Computed values

CoNi [R-3m]
functional: r2SCAN meta-GGA
largest atomic moment: 1.93 μB
magnetisation: 1.39 T
size of the spin polarisation at Fermi level: 71 %
lead of parallel spins over the best other order: 25 meV per magnetic atom
experimental value: CoNi (alloy, Fm-3m): ordered moment 1.8 μB (for Co, neutron diffuse scattering), saturation moment per atom 1.235 μB (magnetic induction)

Fe3CuAl4 [#1]
functional: r2SCAN meta-GGA
density: 5.50 g/cm³
energy above competing phases: 79 meV/atom
cohesive energy: 4.20 eV/atom
states at Fermi level: 0.39 per eV per atom

HfTiB4 [#191]
functional: r2SCAN meta-GGA
bulk modulus: 257 GPa

TiAl [C2/m]
functional: r2SCAN meta-GGA
remark: the magnetic order is undecided
largest atomic moment: 0.40 μB
magnetisation: 0.00 T
size of the spin polarisation at Fermi level: 0.00 %
lead of parallel spins over the best other order: -2.1 meV per magnetic atom

FeVO3 [#148], face: (0 1 2)
functional: r2SCAN+U
overpotential of oxygen evolution: 1.15 V
free energy of the step from OH to O: 2.38 eV
free energy of adsorbed OH: 0.55 eV

InGe3Te4 [R-3m]
functional: r2SCAN meta-GGA
formation energy: -0.09 eV/atom

beta-NaFeO2-type LiInS2
functional: r2SCAN+rVV10
density: 3.42 g/cm³
energy above competing phases: -47 meV/atom
cohesive energy: 3.73 eV/atom
experimental value: density 3.44 g/cm³ (single crystal, annealed, rose-coloured)

Ca3MoO6 [#167]
functional: r2SCAN+U
shear modulus: 52 GPa
Young's modulus: 132 GPa

Ba2ZnO3 [#15]
functional: r2SCAN meta-GGA
bulk modulus: 83 GPa

Sc8Al [#63]
functional: r2SCAN meta-GGA
volume: 23.5 Å³/atom

Ni2GeSi [Pmc21]
functional: r2SCAN meta-GGA
density: 7.19 g/cm³
energy above competing phases: 47 meV/atom
cohesive energy: 4.81 eV/atom
states at Fermi level: 0.27 per eV per atom

Ca3Ag6As4S12 [#146]
functional: r2SCAN meta-GGA
shear modulus: 9 GPa
Young's modulus: 24 GPa

Ba4(CN2)2N [C2/m]
functional: r2SCAN+rVV10
largest atomic moment: 0.33 μB
magnetisation: 0.00 T
size of the spin polarisation at Fermi level: 0.00 %
lead of parallel spins over the best other order: -27 meV per magnetic atom

Tl2TiF6 [#186]
functional: r2SCAN meta-GGA
formation energy: -2.99 eV/atom

Y2AlIrMo2O12 [P21]
functional: HSE06 hybrid DFT
calculated least direct gap: 1.88 eV

V2O [P21/c]
functional: r2SCAN meta-GGA
magnetic moment: 0.00 μB/atom

ZrTiN2 [#194]
functional: r2SCAN meta-GGA
volume: 10.9 Å³/atom

Mg6Ga2As2Se5 [#166]
functional: DD-r2SCANH with spin-orbit coupling
calculated band gap: 1.02 eV

SrB2O4 [Pbcn]
functional: GGA-PBEsol
density: 3.37 g/cm³
energy above competing phases: 43 meV/atom

Cs3Sc8Zr3Se16 [#160]
functional: GGA-PBEsol
magnetic moment: 0.00 μB/atom

CaY4Mg3Al4Hf4O24 [I-4]
functional: r2SCAN meta-GGA
magnetic moment: 0.00 μB/atom

LaMgNTe [#160]
functional: HSE06+D3
calculated least direct gap: 3.11 eV
density: 5.49 g/cm³
energy above competing phases: 127 meV/atom

BeWO4 [#186]
functional: HSE06 hybrid DFT
volume: 19.7 Å³/atom

CdZn7P16 [#5]
functional: HSE06 hybrid DFT
calculated band gap with spin-orbit coupling: 2.04 eV

MgCoSi [#62]
functional: r2SCAN meta-GGA
formation energy: -0.31 eV/atom

MgIn3Te4 [Pm-3m]
functional: r2SCAN meta-GGA
density: 6.21 g/cm³
energy above competing phases: 106 meV/atom
cohesive energy: 2.77 eV/atom
states at Fermi level: 0.39 per eV per atom

RhSiTe(100) slab [#14]
functional: r2SCAN meta-GGA
remark: on (100), next to Rh
barrier to splitting adsorbed H2 in r2SCAN: 0.18 eV
energy of H2's fragments side by side in r2SCAN: -0.08 eV
transition-state energy for splitting H2 in r2SCAN: -0.05 eV

SnTe [#40]
functional: r2SCAN+rVV10
density: 6.37 g/cm³
energy above competing phases: 22 meV/atom
cohesive energy: 3.25 eV/atom
experimental value: SnTe (Fm-3m): cohesive energy 568 kJ/mol (heats of formation); SnTe (cubic, Fm-3m): density 6.45 g/cm³

LaCoN [#131]
functional: r2SCAN meta-GGA
density: 7.05 g/cm³
energy above competing phases: 172 meV/atom
cohesive energy: 5.33 eV/atom
states at Fermi level: 0.26 per eV per atom

TiMo2In2C2 [#194]
functional: r2SCAN meta-GGA
formation energy: -0.36 eV/atom

PbSn3O8 [#65]
functional: r2SCAN+rVV10
density: 7.68 g/cm³
energy above competing phases: 10 meV/atom
cohesive energy: 4.74 eV/atom

TiW2B4 [Immm]
functional: r2SCAN meta-GGA
formation energy: -0.69 eV/atom